Simulation summary

- tetragonal Na2OSb2Ti2 (I4/mmm, #139), lithium dopant on a sodium site (Li_Na), 1-in-10 replacement: SevenNet-0 (machine-learned potential) substitution energy -0.1 eV
- trigonal CSi4Sn (P3m1, #156), neutral vacancy on the silicon sublattice (V_Si) (next to 3 C and 1 Si), biaxial ε_∥ = -1.6%, (0001) plane in the ordered lattice's basis, cell size 24 atoms: LAK density of states within about 0.4 eV of the Fermi level 0.195 states/eV per atom
- orthorhombic IrSbTe (Pca2_1, #29): LDA (remark: doubtful: it includes the strain energy of another functional's geometry) formation energy -0.4 eV/atom
- monoclinic Co2Cu (P2/m, #10), (001) face, slab thickness = 12.3 Å: PBE work function 4.9 eV
- Sn2GeS3Se3 (P31m): PBE+D3(BJ) (remark: doubtful) hole mass (harmonic mean over directions) 0.561 m_e
- monoclinic ordered Sn0.25Ge0.5Si0.25O2 (C2, #5): LAK (remark: doubtful: it includes the strain energy of another functional's geometry) energy of mixing from Ge3SiO8 and Sn3SiO8 in the C2 structure -1.850 meV/atom
- trigonal ordered In0.5Ga0.5Sb (P3m1, #156), (11-20) face, slab thickness = 6.7 Å: PBE+D3 (remark: doubtful: it includes the strain energy of another functional's geometry) surface energy 0.5 J/m2
- chalcopyrite magnesium silicon nitride (I-42d, #122): LDA calculated smallest direct gap 3.606 eV [measured: MgSiN2 (Pna21): smallest direct gap = 6.35 eV (film, optical transmittance)]